Computed values

Formula & Space group & System & Theory & Remark & Result & measured \\
\hline
NaTaN$_{2}$ & R$\bar{3}$m, #166 & - & r2SCAN + spin-orbit coupling & - & undoped Seebeck coefficient (a, 900 K) 209 μV/K; undoped Seebeck coefficient (c, 900 K) -620 μV/K & - \\
ordered Sr$_{0.5}$Ca$_{0.5}$FeAsF & P4mm, #99 & temp. 600 K & r2SCAN & - & lattice thermal conductivity (a) 2.9 W/(m K); lattice thermal conductivity (b) 2.9 W/(m K); lattice thermal conductivity (c) 1.8 W/(m K) & - \\
PbZrO$_{3}$ & Cm, #8 & - & r2SCAN & - & isochoric specific heat at 298 K 0.301 J/(g K) & - \\
NdCdGa & P$\bar{6}$2m, #189 & - & r2SCAN + spin-orbit coupling & The undoped crystal's own electrons and holes change the coefficient by 10 μV/K or more up to 10²⁰ per cm³ at 300 K, up to 10²¹ at 600 K and up to 10²¹ at 900 K, and the second set's often at heavier doping and lower temperature too. Those values, of which some even have their sign reversed, hang on the overlap, and on giving electrons and holes the same relaxation time. r2SCAN can close a real gap. In the DFT code and without spin-orbit coupling, HSE06 gives these bands no gap & undoped Seebeck coefficient (a, 300 K) -10 μV/K; undoped Seebeck coefficient (a, 600 K) -21 μV/K; undoped Seebeck coefficient (a, 900 K) -28 μV/K; undoped Seebeck coefficient (c, 300 K) -28 μV/K; undoped Seebeck coefficient (c, 600 K) -32 μV/K; undoped Seebeck coefficient (c, 900 K) -22 μV/K & - \\
Li$_{2}$CdSiO$_{4}$ & Pmn2$_{1}$, #31 & temp. 300 K & r2SCAN & - & lattice thermal conductivity within one 100 nm grain (a) 5.5 W/(m K); lattice thermal conductivity within one 100 nm grain (b) 2.5 W/(m K); lattice thermal conductivity within one 100 nm grain (c) 3.9 W/(m K) & - \\
CoSb$_{2}$S$_{2}$O$_{4}$F$_{12}$ & P$\bar{1}$, #2 & - & r2SCAN+U+rVV10 & without LO-TO splitting & top optical phonon 1319 cm⁻¹ & - \\
wurtzite BP & - & - & r2SCAN & - & thermal expansion at 300 K (a) 3.1 ppm/K; thermal expansion at 300 K (b) 3.1 ppm/K; thermal expansion at 300 K (c) 3.2 ppm/K & BP (F-43m): linear thermal expansion coefficient = 2.9 10⁻⁶/K (300 K); BP (zinc blende, F-43m): linear thermal expansion coefficient = 3.2 10⁻⁶/K (300 K, single-crystal XRD plus neutron powder diffraction) \\
MnIn2TeO8 & Cmmm & - & HSE06 & - & electronic permittivity 4.90; refractive index 2.21; birefringence 0.416; reflectance below the gap 0.143; electronic polarisability 19.0 Å³ per formula unit & - \\
chalcopyrite MgSiAs$_{2}$ & - & - & r2SCAN & - & static permittivity 10.8 & - \\
pyrite-type MgTe$_{2}$ & Pa$\bar{3}$, #205 & holes & r2SCAN + spin-orbit coupling & - & Seebeck coefficient at 300 K (doping 1e+18 per cm³) 607 μV/K; Seebeck coefficient at 300 K (doping 1e+19 per cm³) 409 μV/K; Seebeck coefficient at 300 K (doping 1e+20 per cm³) 215 μV/K; Seebeck coefficient at 300 K (doping 1e+21 per cm³) 55 μV/K & - \\
Ba$_{3}$Ga$_{2}$O$_{6}$ & I4/mmm, #139 & - & r2SCAN & has imaginary modes & most imaginary phonon frequency -223 cm-1; highest phonon frequency 636 cm-1; highest longitudinal phonon frequency at gamma 636 cm-1 & - \\
ordered CdTe$_{0.5}$S$_{0.5}$ & I$\bar{4}$2d, #122 & temp. 300 K & r2SCAN+rVV10 & - & cubic forces at classical thermal displacements percent of harmonic 24; four phonon percent of heat carrying phonons scattering 26; tunnelling percent of conductivity 3 & - \\
NaCoZr$_{2}$F$_{11}$ & C2/m, #12 & - & r2SCAN+U and HSE06 & has imaginary modes & electronic permittivity 2.15; refractive index 1.47; birefringence 0.012; reflectance below the gap 0.036; electronic polarisability 14.2 Å³ per formula unit; highest polar longitudinal frequency 679 cm-1 & - \\
Ba$_{2}$La$_{2}$Se$_{5}$ & Cmce, #64 & temp. 300 K & r2SCAN+rVV10 & - & lattice thermal conductivity (a) 1.3 W/(m K); lattice thermal conductivity (b) 1.2 W/(m K); lattice thermal conductivity (c) 1.4 W/(m K) & - \\
AgZn$_{2}$InS$_{4}$ & I$\bar{4}$2m, #121 & temp. 300 K & r2SCAN & - & frequency below which heat is carried (50%) 35 cm-1; frequency below which heat is carried (90%) 112 cm-1 & - \\
SrCaO$_{2}$ & I4$_{1}$/amd, #141 & - & r2SCAN & - & electronic permittivity 3.53; ionic permittivity 16.6; refractive index 1.88; birefringence 0.001; reflectance below the gap 0.093; electronic polarisability 6.77 Å³ per formula unit & - \\